CsAg (space group R-3m) by r²SCAN+rVV10 => ΔHf 0.07 eV atom⁻¹
TlScF4 (space group C2/c) by DD-r²SCANH with spin-orbit coupling => DD-r2SCANH minimum direct gap minus fundamental gap 0.14 eV
LaWO4Cl (space group Pnma) by HSE06 hybrid DFT => calculated min. direct gap 4.80 eV
Al knocked out of GaAs at +2.5% strain by PBEsol with the dimer method => return barrier Eb 0.408 eV
KLiTe (space group P4/nmm) by r²SCAN+rVV10 => cell volume per atom 29.5 Å3/atom; vs experiment: volume 30.12 Å³/atom (diffraction)
Na2PbCl6 (space group P312) by HSE06 hybrid DFT => calculated min. direct gap 2.55 eV
ordered BeTe0.5Se0.5 (space group P-4m2) by HSE06 hybrid DFT => calculated E_gap 2.60 eV
Ca2H3Br (space group P63/mmc) by r2SCAN meta-GGA => magnetization M 0.00 μB/atom
TlSn2Cl5 (space group I4/mcm) by r²SCAN+rVV10 => cell volume per atom 27.1 Å3/atom
LaNiGe2 (space group Cmcm), (110)-oriented surface, no spin by r2SCAN meta-GGA => surface energy σ 1.18 J/m2
La2Pd2In (space group P4/mbm) by r2SCAN meta-GGA => calculated E_gap 0.00 eV
iridium (111) surface at 50 °C with ruthenium as its second atomic layer and an applied strain of +2% by VASP (RPBE) => d-band center relative to the Fermi level -2.04 eV, energy of the most favorable exchange with the second layer 0.36 eV, energy of CO adsorption -1.47 eV, metal–CO stretching frequency for on-top CO 481 cm-1, C–O stretching frequency of atop CO 2043 cm-1